Calculated properties

SrCaCd4Sb4 (strontium calcium cadmium antimonide) (P-3m1), biaxially strained by +0.5% in the (0001) plane; WC; density of states at the Fermi level 0.017 states/eV per atom
Cs2AuSbBr6 (P4/mmm), with the lattice vectors of Cs2AuSbI6; PBE+D3(BJ) (remark: doubtful); density of states at the Fermi level 0.223 states/eV per atom
TaTi2MoCN3 (P3m1); GGA-PBE; density of states at the Fermi level 0.561 states/eV per atom; degree of spin polarisation around E_F 16.08 %; max. atomic spin moment m_s 0.321 μ_B
Hg2TeS (R-3m), on the lattice of In2TeS; GGA-PBEsol; density of states at the Fermi level 0.630 states/eV per atom; average v_F 6.764 10⁵ m/s
In2PSb (R-3m); BLYP; density of states at the Fermi level 0.594 states/eV per atom
GeBiGaSe4 (I-4m2), pressurized to 4 GPa; r²SCAN; density of states at the Fermi level 0.216 states/eV per atom
Ti4Al2CN (P-3m1), pressurized to 10 GPa; r2SCAN+rVV10; density of states at the Fermi level 0.443 states/eV per atom
fluorite-type NiSi2; RPBE; density of states at the Fermi level 0.308 states/eV per atom
Co4N (cobalt nitride) (Pm-3m); LDA; density of states at the Fermi level 1.552 states/eV per atom; degree of spin polarisation around E_F -79.39 %; max. atomic spin moment m_s 1.845 μ_B; vs expt.: Co4N (Pm-3m): ordered moment = 1.48 μB (film, for Co, 300 K, XMCD)
HfMoP (hafnium molybdenum phosphide) (P-62m); GGA-PBEsol; density of states at the Fermi level 0.398 states/eV per atom
NbMoS2Se2 (P-6m2), at 6 GPa; PBE+D3(BJ); density of states at the Fermi level 0.537 states/eV per atom
PtNiSi (P63/mmc); revPBE; density of states at the Fermi level 0.625 states/eV per atom
Fe-Co-Ni compound Fe2CoNi (P4/mmm); rVV10; density of states at the Fermi level 1.312 states/eV per atom; average v_F 2.099 10⁵ m/s; degree of spin polarisation around E_F -79.98 %; max. atomic spin moment m_s 2.648 μ_B
half-Heusler LiAuSb, uniaxial strain ε = +3% along [110]; r²SCAN; density of states at the Fermi level 0.411 states/eV per atom; average v_F 8.125 10⁵ m/s; E(ε) − E(0) 1.874 meV per atom; uniaxial normal stress (compression negative) 1.112 GPa
TiNbN2 (P3m1); GGA-PBE; density of states at the Fermi level 0.687 states/eV per atom; average v_F 3.030 10⁵ m/s
TaSiC2 (P-4m2), with the lattice vectors of VSiC2; rVV10; density of states at the Fermi level 0.491 states/eV per atom; average v_F 4.333 10⁵ m/s